formula & symmetry & system & measured & functional & remark & result \\
\hline
wakefieldite (yttrium orthovanadate) & - & Ge_O center, 1 out of 24 & - & r²SCAN+rVV10 & - & M_tot per cell 2 Bohr magnetons; maximum local spin moment 0.692 Bohr magnetons \\
ordered Bi3O4I0.5Cl0.5 & I4/mmm, tetragonal & - & - & PBEsol & - & volume per atom 18 Å³ per atom \\
silver aluminium selenide & Pna21, orthorhombic & - & - & PBEsol & - & electron effective mass m* 0.12 m_e \\
Fe2Ni4Pt3 & C2/m, monoclinic & - & - & HSE12 & doubtful: the cell isn't fully relaxed & magnetic moment 1.3 μB per atom \\
MoNb10 (001) & C2/m, monoclinic & d_slab = 18.5 Å & - & MACE-MPA-0 (machine-learned potential) & - & γ_surf 2.5 J m-2 \\
Ba3CaO4 & Pm-3m & - & - & SCAN+rVV10 & - & volume per atom 20 Å³ per atom \\
ordered Cd0.2Hg0.6Zn0.2Se & Imm2, orthorhombic & - & - & PET-MAD-S 1.6 (machine-learned potential) & - & Voigt–Reuss–Hill shear modulus 16.37 GPa; Young's modulus (Voigt–Reuss–Hill average) 44.22 GPa; ν_H 0.351; aggregate compressional wave velocity V_P 3.199 km s⁻¹; S-wave velocity of the polycrystalline material 1.535 km s⁻¹; Debye temperature (elastic) 169.1 K \\
copper(II) tantalate & P-1, triclinic & - & - & PBEsol & not the ground state; without LO-TO splitting & maximum zone-center phonon frequency (no LO-TO splitting) 856 cm⁻¹ \\
AsMnSe & - & thin (001)-oriented layer, film thickness ~8 Å, plane indexed on the ordered lattice, P replacing the outermost As atoms & - & PBEsol & - & DOS near E_F (about ±0.2 eV) 0.568 states/eV per atom; spin polarization around the Fermi energy -6.02 %; maximum local spin moment 2.320 Bohr magnetons \\
MoTa3 & P21/m, monoclinic & - & - & rev-vdW-DF2 & - & calculated E_gap 0.0 eV \\
Cs2SnCl3Br & I4mm & Sb substituting for Sn, 1 in 5 & - & vdW-DF2 & - & M_tot per cell 1 Bohr magnetons; maximum local spin moment 0.496 Bohr magnetons \\
AsIn2N & Pmc21, orthorhombic & neutral V_In center (site 2 of 2), relative to the pure elements, supercell of 32 atoms & - & PET-MAD-S 1.6 (machine-learned potential) & - & defect formation energy 3.3 eV \\
BiPd5Se2 & I4/mmm, tetragonal & 2D form, 1-layer & - & PBEsol+DMFT & - & highest long-lived on-site d-electron moment in the paramagnetic (PM) phase 0.026 Bohr magnetons; largest instantaneous d-shell magnetic moment 0.778 Bohr magnetons; quasiparticle mass renormalisation 1.052 \\
SC16 gallium(III) arsenide & Pa-3, cubic & Ge_Ga center, dopant: Ge, 6.25% & - & r2SCAN & - & a 6.975 Å; mean dopant-site bond length (CN = 4) 2.547 Å; relative change in mean atomic volume 0.467 % \\
ordered Zr1.5Ti0.5CSn & P3m1, trigonal & neutral Sn_Ti center, relative to the pure elements, supercell of 32 atoms & - & r2SCAN & - & defect formation energy 4.3 eV \\
AlAs2Ga2N & Cm, monoclinic & neutral V_As center (next to 1 Al and 3 Ga), 36-atom supercell & - & r2SCAN & - & DOS near E_F (about ±0.4 eV) 0.090 states/eV per atom \\
Ti6Ge2Si & P31m & Sb substituting for Si, 1 in 6 & - & LDA & - & DOS near E_F (about ±0.4 eV) 0.747 states/eV per atom \\
GeLaRh & P63/mmc, hexagonal & - & - & MACE-MPA-0 (machine-learned potential) & - & Voigt–Reuss–Hill shear modulus 18.22 GPa; Young's modulus (Voigt–Reuss–Hill average) 50.64 GPa; elastic stiffness constant C11 127.3 GPa; elastic stiffness constant C12 107.1 GPa; elastic stiffness constant C13 51.10 GPa; elastic stiffness constant C33 77.16 GPa \\
ScSiTi & P4/nmm, tetragonal & - & - & optPBE-vdW & - & bulk modulus B 102 GPa \\
Ti2TaW2Mo4 & C2/m & - & - & HSE06 & doubtful: it includes the strain energy of another functional's geometry & heat of formation -0.1 eV per atom \\
ilmenite-type calcium tin oxide & - & Nb_Sn center, 1 out of 8 & undoped CaSnO3 (R-3): band gap 4.4 eV (powder, optical absorption) & r2SCAN & - & calculated largest energy gap near the Fermi level 3.627 eV; calculated HOMO-LUMO gap 0.124 eV \\
NiPt2Y3 & P21/m, monoclinic & - & - & r2SCAN & - & DOS near E_F (about ±0.4 eV) 0.616 states/eV per atom \\
Co4Ni5 & I4/mmm & (100) surface, 7.4 Å film & - & LDA & - & DOS near E_F (about ±0.2 eV) 1.325 states/eV per atom; spin polarization around the Fermi energy -74.97 %; maximum local spin moment 1.860 Bohr magnetons \\
Ni6InSn & P4/mmm & neutral In vacancy, 32-atom cell & - & LDA & doubtful & M_tot per cell 4.707 Bohr magnetons \\
CdSnO3 & Pnma & Au substituting for Cd, 1 in 8 & - & r2SCAN & - & substitution energy 4.1 eV \\
C3N2H4I & C2/m, monoclinic & 2D form, 2-layer-thick film & - & rVV10 & - & electron effective mass m* 4.86 m_e \\
AlGeO3 (10-10) & P-31m, trigonal & d_slab = 16.8 Å & - & WC & - & electron affinity (EA) 3.5 eV \\
BiFrPb & Imm2, orthorhombic & - & - & HSE06 & - & volume per atom 47 Å³ per atom \\
Al2Cu3Zn (001) & Imma, orthorhombic & d_slab = 6.3 Å & - & r²SCAN+rVV10 & - & electron work function 4.8 eV \\
Al16Ir7Ti6 & Fm-3m, cubic & Au_Ir center (site 1 of 2), 1 out of 7 & - & HSE06 & - & DOS near E_F (about ±0.4 eV) 0.284 states/eV per atom \\
NbRuCoAg & Pmmm & Pt substituting for Ru, 12.5% Pt & - & r2SCAN & - & DOS near E_F (about ±0.4 eV) 0.605 states/eV per atom; spin polarization around the Fermi energy -7.59 %; M_tot per cell 8.36 Bohr magnetons; maximum local spin moment 1.602 Bohr magnetons \\
gallium(II) sulfide & R-3m, rhombohedral & Al_S center, 1 out of 26 & - & rVV10 & - & substitution energy 3.7 eV \\